## MnCdTe$_2$ (space group Cm, monoclinic), +1.5% shear strain between [100] and [010]
HSEsol results
magnetic moment per atom: 0.0 μB per atom

## rhombohedral GeSe
GW (G0W0 from PBE) results
remark: doubtful: the step to a band edge, which was taken from another method's bands, may not hold here
theoretical minimum direct band gap: 0.180 eV
measured: GeSe (Pnma): smallest direct gap 1.15 eV (single crystal, room-temperature absorption)

## AlInZn$_3$O$_6$ (space group R3m, rhombohedral), +2% biaxial strain in the (0001) plane, other dimensions held
DFT-LDA results
elastic strain energy: 10.36 meV/atom
average in-plane stress (tensile positive): 7.070 GPa

## GeSi$_2$O$_6$ (space group C222, orthorhombic), +0.8% biaxial strain in the (010) plane
DFT (PBEsol) results
longest Si–neighbour distance in the first coordination sphere: 1.632 Å
strain along the (010) plane normal: -1.026 %